Simulation summary

ScZn2SbO6 [Fm-3m] was studied in PBE, where its volume equals 12.7 Å³ per atom.
Within HSE06@PBE, orthorhombic Ga₂SiO₅ [Pnnm, orthorhombic] (under biaxial strain of -0.5% in the (010) plane) is found to have a computed band gap of 5.03 eV.
Within PET-OMat-S (machine-learned potential), cubic Ba₂TiSnO₆ [Fm3̄m, cubic] (under biaxial strain of +1.6% in the (001) plane) is found to have a volume of 14.2 Å³ per atom.
Within PBEsol, rhombohedral K₄ZnP₂ [R3̄m, rhombohedral] (under biaxial strain of +3% in the (0001) plane) (remark: doubtful) is found to have a mean electronic relative permittivity of 4.777.
Within PBE0, sulvanite-type copper tantalum sulfide is found to have a computed smallest direct gap of 4.192 eV.
trigonal Sn₂SSe₃ [P3m1, trigonal] was studied in PBE+D3(BJ), where its volume equals 24.7 Å³ per atom.
Within PBEsol, monoclinic GeSn₂N₄ [P2₁/m, monoclinic] (ε_[001] = +2%, uniaxial) is found to have a mean electron mass of 0.12 electron masses.
Within PET-OMat-S (machine-learned potential), GeSiO4 [Cmmm] is found to have a lowest optical phonon at the zone centre (negative if imaginary) of 143.3 cm⁻¹.
Within PBE, trigonal Hf₃ZrS₄Se₄ [P3m1, trigonal] (under biaxial strain of +0.8% in the (0001) plane) is found to have a hole mass (harmonic mean over directions) of 0.342 m_e.
An isolated sheet of BiAs₅Se₂Te₇ was studied in PBEsol, where its mean electron mass equals 0.09 electron masses.
monoclinic CoAg₂Cu [P2/m, monoclinic] was studied in optB88-vdW, where its net moment equals 0.35 μB per atom.
Experimentally, InF3 (R-3c) at ambient pressure has a volume of 15.19 Å³/atom (diffraction). Within PBEsol, trigonal InF₃ (indium(III) fluoride) [P3̄m1, trigonal] (pressurized to 12 GPa) is found to have a volume of 11.6 Å³ per atom.